Calculated properties

[LDA] Cs-I: atomic volume = 75.8 Å³/atom; vs measured: volume = 110.45 Å³/atom (5 K, diffraction)
[PBE+D3(BJ)] ZrTiS2Se2 in P-3m1: atomic volume = 21.1 Å³/atom
[revPBE] Li4AsH in I41/a: atomic volume = 15.8 Å³/atom
[PET-OMat-S (machine-learned potential)] W4Mo in C2/m, +1.6% biaxial strain in the (100) plane: atomic volume = 16.4 Å³/atom
[PET-OMat-S (machine-learned potential)] VCr3C4 in Pmmm: atomic volume = 8.6 Å³/atom
[PET-MAD-S 1.6+D3(BJ) (machine-learned potential)] Mo2S3Se in P21/m: atomic volume = 18.6 Å³/atom
[CHGNet 0.3.0 (machine-learned potential)] WGe2 in I4/mmm, +0.5% biaxial strain in the (100) plane: atomic volume = 15.5 Å³/atom
[r2SCAN] PbHfO3 in I4/mcm: atomic volume = 13.8 Å³/atom; vs measured: PbHfO3 (Pbam): volume = 14.10 Å³/atom (100 K, diffraction)
[PBEsol] Nb3AsP2 in Cm: atomic volume = 16.1 Å³/atom
[PBE+D3(BJ)] WMo3Te8 in Pm, -1% biaxial strain in the (001) plane: atomic volume = 24.0 Å³/atom
[Tersoff (force field)] C5Si in P3m1, +0.75% biaxial strain in the (0001) plane (remark: doubtful: it relaxed to a cell whose proportions differ from the given one's by over 8%): atomic volume = 8.5 Å³/atom
[AM05] YScGaN3 in P3m1: atomic volume = 11.7 Å³/atom